Calculated properties

La1 O6 Pt1 Sb1 [P312, No. 149], -1.6% (10-10) biaxial strain | B3LYP | computed minimum direct band gap: 4.606 eV
Mg1 Se2 Zn1 [I-42d, No. 122] | PBE0 | computed minimum direct band gap: 3.676 eV
MgIn2O4 [Cmce] | DFT-r2SCAN | computed minimum direct band gap: 1.260 eV
Ge1 S7 Se3 Sn4 [P3m1, No. 156], lattice fixed to that of ZrSn4S7Se3 | rev-vdW-DF2 | computed minimum direct band gap: 0.599 eV
Fe4 S1 Sb4 Se3 [P1, No. 1], at a pressure of 10 GPa | TM | computed minimum direct band gap: 0.792 eV
Al6 As7 B1 [R3m, No. 160], lattice fixed to that of Al6BP7 | mBEEF | computed minimum direct band gap: 1.069 eV
cubic monocalcium silicate perovskite [Pm-3m, No. 221], -1.5% (001) biaxial strain | rMGGAC (remark: doubtful: the run may have ended in a false, metastable or unconverged electronic or spin state) | computed minimum direct band gap: 6.659 eV
K3SeF [Pm-3m] | HSE06@PBE | computed minimum direct band gap: 3.250 eV
Ge1 S4 Se1 Sn4 [R3m, No. 160] | DFT-HSE06 | computed minimum direct band gap: 0.446 eV
CaH2 [Fm-3m] | B3PW91 | computed minimum direct band gap: 4.509 eV | median of the optical transition energies: 8.116 eV
InGa4P2As3 [Imm2] | GLLB-SC | computed minimum direct band gap: 1.067 eV
C6 Hf1 Si4 Ti1 [Cm, No. 8] | DFT-HSE06 | computed minimum direct band gap: 1.512 eV | median of the optical transition energies: 5.604 eV
C24H15F6O8NS8 [P-1, No. 2] | revM06 | computed minimum direct band gap: 1.976 eV
Ba1 Na1 Se3 Y1 [Cmcm, No. 63] | GW (G0W0@r2SCAN) | computed minimum direct band gap: 3.066 eV
Cs2KRbS6 [Cm] | PBE0 | computed minimum direct band gap: 3.352 eV
Ge1 O7 Sn1 Y2 [Cm, No. 8] | DFT-HSE06 | computed minimum direct band gap: 5.370 eV
Ca5 O4 Se1 [C2/m, No. 12] | DFT-r2SCAN | computed minimum direct band gap: 2.301 eV
HfZrO4 [P4/nmm] | DFT-r2SCAN | computed minimum direct band gap: 4.006 eV
Ag1 In1 S1 Te1 [I2_12_12_1, No. 24], under uniaxial strain of +1% in the [100] direction | HSE06@PBE | computed minimum direct band gap: 1.063 eV
zinc monosulfide [P6_3mc, No. 186], at a pressure of 7.5 GPa | DFT-HSE06 | computed minimum direct band gap: 3.801 eV [experiment: ZnS (sphalerite, F-43m) at ambient pressure: band gap 3.6 eV (at Γ)]
TlSe-type InGaTe2 [I4/mcm], +3% uniaxial strain along [100], other dimensions held | DFT-HSE06 | computed minimum direct band gap: 0.363 eV
AuBSe2 [I-42d] | DD-r2SCANH | computed minimum direct band gap: 1.518 eV | median of the optical transition energies: 4.846 eV
elemental nitrogen [Cmcm, No. 63] | B1WC | computed minimum direct band gap: 9.245 eV [experiment: N2 (Pa-3): optical gap 8.5 eV (film, 6 K, VUV absorption)]
zinc-blende strontium monoxide | DFT-PBEsol (remark: doubtful: two programs disagree under PBEsol) | computed minimum direct band gap: 3.335 eV [experiment: SrO (NaCl structure, Fm-3m): smallest direct gap 5.79 eV (2 K, at X)]